Calculated properties

[HSEsol] BaMo2F8 (Immm), (0 1 0) slab, thickness t = 12.5 Å (remark: not the ground state): largest atomic spin magnetic moment = 1.926 Bohr magnetons
[GGA-PBEsol] MgGdAg (P-62m), (10-10) slab, thickness t = 6.6 Å (remark: not the ground state; doubtful: the result may have an error that comes from the set-up or the analysis): largest atomic spin magnetic moment = 7.148 Bohr magnetons
[HSEsol] CuC4N6 (P42/mnm): largest atomic spin magnetic moment = 0.759 Bohr magnetons, median optical transition energy = 9.309 eV [observed: CuC4N6 (Pnnm): ordered moment 1.05 μB (powder, for Cu)]
[r2SCAN+D3(BJ)-ATM] BaTiV2O8 (P-3m1), point defect Br_{O} (1-fold site), site fraction 1/24 (remark: doubtful: the run may have ended in a false, metastable or unconverged electronic or spin state): largest atomic spin magnetic moment = 0.507 Bohr magnetons
[GGA-PBEsol] Hf4S2Se5Te (Pm), neutral Se vacancy (site 2 of 5), 48-atom cell: largest atomic spin magnetic moment = 0.000 Bohr magnetons
[r²SCAN] Co2P2O7 (P21/c) (remark: not the ground state): largest atomic spin magnetic moment = 2.656 Bohr magnetons
[PBEsol+U] Rb2TlFeO4 (I-4) (remark: not the ground state): largest atomic spin magnetic moment = 4.071 Bohr magnetons
[r²SCAN] A-Gd2O3, point defect Nb_{Gd}, site fraction 1/12: largest atomic spin magnetic moment = 6.850 Bohr magnetons